Calculated properties

Calculations on magnesium polonide (110) (No. 216) with band alignment in G0W0 (on r2SCAN's bands) yield an EA (G0W0) of 4.03 eV, a G₀W₀ VBO for holes coming from rutile TiO2 of -1.58 eV, a lower of the G0W0 electron and hole injection barriers from rutile TiO2 of -1.58 eV and a ΔEc relative to rutile TiO2 (G₀W₀, lowest-energy surface) of 0.76 eV.

With G0W0@r2SCAN, with the vacuum from r2SCAN, we obtain for B6CdO18Sr6Zr (3-2-12) (No. 148) an EA (G0W0) of 0.92 eV and an ionisation energy of the most stable surface (G₀W₀) of 7.93 eV.

With G0W0@r2SCAN, with the vacuum from r2SCAN, we obtain for B6GaO18ScSr6 (11-20) (No. 148) (remark: about 2.2 eV more on a face of like energy) an EA (G0W0) of -1.84 eV and an ionisation energy of the most stable surface (G₀W₀) of 6.02 eV.

With band alignment in G0W0 (on r2SCAN's bands), we obtain for Ca3O7Sn2 (100) (No. 36) an EA (G0W0) of 1.37 eV.

Calculations on O7Rb2Te3 (001) (No. 2) with G0W0@r2SCAN, with the vacuum from r2SCAN (remark: about 0.7 eV more on a face of like energy) yield an EA (G0W0) of 0.89 eV and an ionisation energy of the most stable surface (G₀W₀) of 6.16 eV.

With G0W0@r2SCAN, with the vacuum from r2SCAN, we obtain for zincblende magnesium monosulfide (110) an EA (G0W0) of 2.59 eV and an ionisation energy of the most stable surface (G₀W₀) of 8.16 eV.

With band alignment in G0W0 (on r2SCAN's bands), we obtain for cubic strontium titanium oxide (110) an EA (G0W0) of 3.63 eV. As measured, SrTiO3 (perovskite, Pm-3m) has an electron affinity of 4.1 eV (single crystal).

Calculations on AgGaMgTe3 (310) (No. 20) with band alignment in G0W0 (on r2SCAN's bands) yield an EA (G0W0) of 4.19 eV.

Calculations on AlB6BiO18Sr6 (3-2-12) (No. 148) with G0W0@r2SCAN, with the vacuum from r2SCAN (remark: about 0.3 eV less on a face of like energy) yield an EA (G0W0) of 0.62 eV and an ionisation energy of the most stable surface (G₀W₀) of 7.38 eV.